Simulation summary

| crystal | space group | case | measured | theory | result |
|---|---|---|---|---|---|
| Cr3WO8 | Pm | - | - | PBE | lattice parameter along the a axis 4.822 Å; unit-cell parameter b 2.941 Å; unit cell dimension c 9.540 Å; calculated density 5.742 g/cc; ⟨dNN⟩ 1.904 Å; conventional unit-cell parameter β 90.86 deg |
| GaInCu2O4 | P-3m1 | (0001) biaxial strain, ε = -2.4% | - | PBE | lattice parameter along the a axis 3.110 Å; unit cell dimension c 11.79 Å; calculated density 6.316 g/cc; ⟨dNN⟩ 1.920 Å; smallest first-neighbour distance of gallium 2.048 Å; distance from Ga to its farthest first-shell neighbor 2.048 Å |
| Al3B5N8 | Pmm2 | at 4.5 GPa | - | rev-vdW-DF2 | lattice parameter along the a axis 2.694 Å; unit-cell parameter b 5.783 Å; unit cell dimension c 9.677 Å; calculated density 2.721 g/cc; ⟨dNN⟩ 1.522 Å; smallest first-neighbour distance of nitrogen 1.380 Å |
| In3Ga2AlN6 | Cm | +0.5% uniaxial strain along [001] | - | PBE | lattice parameter along the a axis 12.42 Å; unit-cell parameter b 3.366 Å; unit cell dimension c 8.114 Å; calculated density 6.031 g/cc; ⟨dNN⟩ 2.017 Å; smallest first-neighbour distance of nitrogen 1.911 Å |
| CuLi2AgS2 | P-6m2 | - | - | PBEsol | lattice parameter along the a axis 4.058 Å; unit cell dimension c 6.569 Å; calculated density 4.422 g/cc; ⟨dNN⟩ 2.511 Å; smallest first-neighbour distance of silver 2.343 Å; distance from Ag to its farthest first-shell neighbor 2.343 Å |
| Ba2ZrTiO6 | P4/mmm | -1.6% biaxial strain in the (110) plane | - | PBE | lattice parameter along the a axis 5.816 Å; unit cell dimension c 4.093 Å; calculated density 6.116 g/cc; ⟨dNN⟩ 2.184 Å; smallest first-neighbour distance of zirconium 2.047 Å; distance from Zr to its farthest first-shell neighbor 2.142 Å |
| Al2Ga2SiO8 | C2/m | (001) biaxial strain, ε = +1.6% | - | PBE | lattice parameter along the a axis 12.33 Å; unit-cell parameter b 2.966 Å; unit cell dimension c 9.245 Å; calculated density 4.273 g/cc; ⟨dNN⟩ 1.839 Å; smallest first-neighbour distance of aluminum 1.882 Å |
| NbS2 (niobium(IV) sulfide) | P-3m1 | - | NbS2 (P-3m1): a = 3.42, c = 5.938 Å (film, 293 K, synchrotron powder XRD); NbS2 (rhombohedral, R3m): density = 4.4 g/cm³ (298 K) | PBE+D3(BJ) | lattice parameter along the a axis 3.317 Å; unit cell dimension c 5.727 Å; calculated density 4.777 g/cc; ⟨dNN⟩ 2.467 Å |
| MnP-type iridium monosilicide | Pnma | - | a = 5.558, b = 3.211, c = 6.273 Å (diffraction, on the paper's own axes), density = 13.1 g/cm³ | r2SCAN | lattice parameter along the a axis 5.551 Å; unit-cell parameter b 3.252 Å; unit cell dimension c 6.282 Å; calculated density 12.90 g/cc; ⟨dNN⟩ 2.409 Å; smallest first-neighbour distance of silicon 2.409 Å |
| 4H-carborundum | - | (11-20) biaxial strain, ε = -1% | unstrained SiC (4H, P63mc): a = 3.081, c = 10.085 Å, density = 3.21 g/cm³ | PBEsol | lattice parameter along the a axis 3.059 Å; unit cell dimension c 9.981 Å; calculated density 3.269 g/cc; ⟨dNN⟩ 1.872 Å; smallest first-neighbour distance of silicon 1.871 Å; distance from Si to its farthest first-shell neighbor 1.881 Å |
| GaAlLa2O6 | P4/mmm | - | - | PBEsol | lattice parameter along the a axis 3.821 Å; unit cell dimension c 7.644 Å; calculated density 6.999 g/cc; ⟨dNN⟩ 2.050 Å |
| SnCuAgSe3 | Cm | -1.5% [100] uniaxial strain | - | PBEsol | lattice parameter along the a axis 13.40 Å; unit-cell parameter b 4.158 Å; unit cell dimension c 5.847 Å; calculated density 5.917 g/cc; ⟨dNN⟩ 2.444 Å; smallest first-neighbour distance of copper 2.371 Å |
| Na9Sn4 | Cmcm | +3% biaxial strain in the (001) plane | Na9Sn4 (Cmcm): a = 5.42, b = 9.39, c = 29.62 Å (diffraction, on the paper's own axes) | r2SCAN | lattice parameter along the a axis 5.550 Å; unit-cell parameter b 9.623 Å; unit cell dimension c 28.81 Å; calculated density 2.943 g/cc; ⟨dNN⟩ 3.133 Å; smallest first-neighbour distance of sodium 3.126 Å |
| AlGaP2 | R3m | - | - | PBEsol | lattice parameter along the a axis 3.857 Å; unit cell dimension c 18.90 Å; calculated density 3.246 g/cc; ⟨dNN⟩ 2.361 Å; smallest first-neighbour distance of gallium 2.360 Å; distance from Ga to its farthest first-shell neighbor 2.362 Å |
| Mo4SSe7 | Pm | - | - | r²SCAN+D3(BJ) | lattice parameter along the a axis 5.688 Å; unit-cell parameter b 3.285 Å; unit cell dimension c 12.94 Å; calculated density 6.653 g/cc; ⟨dNN⟩ 2.494 Å; conventional unit-cell parameter β 90.02 deg |
| Hg4SSe3 | P3m1 | (0001) biaxial strain, ε = -1.2% | - | r2SCAN | lattice parameter along the a axis 4.280 Å; unit cell dimension c 14.34 Å; calculated density 7.818 g/cc; ⟨dNN⟩ 2.629 Å; smallest first-neighbour distance of mercury 2.563 Å; distance from Hg to its farthest first-shell neighbor 2.682 Å |